ordered Sn0.5Ge0.25Si0.25 [P3m1], -0.75% (0001) biaxial strain | PBE | cell parameter a: 4.295 Å | unit-cell edge length c: 7.144 Å | theoretical density: 4.920 g/cm^3 | average nearest-neighbor distance: 2.637 Å | shortest Sn nearest-neighbour distance: 2.629 Å | maximum first-shell Sn–neighbour separation r_max: 2.689 Å
LaKO2 [R-3m], with the lattice vectors of KGdO2 | PBEsol | average nearest-neighbor distance: 2.465 Å | average of the 6 shortest interatomic distances from the La site: 2.379 Å
ordered InSe0.5S0.5 [P-3m1] | PBE+D3(BJ) | average nearest-neighbor distance: 2.598 Å | cell parameter a: 3.957 Å | average of the 4 shortest interatomic distances from the In site: 2.647 Å
hexagonal close-packed Ir | PET-OMAD-S (machine-learned potential) | volume per atom: 14.0 Å³ per atom [observed: Ir (Fm-3m): volume = 14.15 Å³/atom (diffraction)]